Computed values

KBaPt2P2 in P21 by GGA-PBE → formation enthalpy -0.90 eV/atom
Na<sub>3</sub>CrO<sub>4</sub> in Pmn2<sub>1</sub> by GGA-PBE → total magnetic moment per atom 0.12 Bohr magnetons per atom
MnNiCuSb in F-43m by r²SCAN → crystallographic density D<sub>x</sub> 8.59 g cm⁻³, energy relative to competing phases 244 meV/atom, cohesive energy of the solid 3.62 eV/atom, DOS(E<sub>F</sub>) 0.28 per eV per atom
BaFe<sub>2</sub>Te<sub>3</sub> in Pm by r2SCAN+rVV10 → formation enthalpy -0.75 eV/atom
SrMg<sub>2</sub> in Fd-3m by r²SCAN → formation enthalpy -0.11 eV/atom; vs expt.: SrMg2 (P63/mmc): formation enthalpy = -21.4 kJ/mol
U4BeSi3 in Pmm2 by r²SCAN → atomic volume 18.0 A^3/atom
Fe<sub>2</sub>Be<sub>2</sub>Si in I4/mmm, no spin by r²SCAN → atomic volume 9.2 A^3/atom
KCu<sub>2</sub>ClF<sub>5</sub> in Ima2 by r2SCAN+rVV10 → crystallographic density D<sub>x</sub> 3.50 g cm⁻³, cohesive energy of the solid 3.61 eV/atom, DOS(E<sub>F</sub>) 0.185 per eV per atom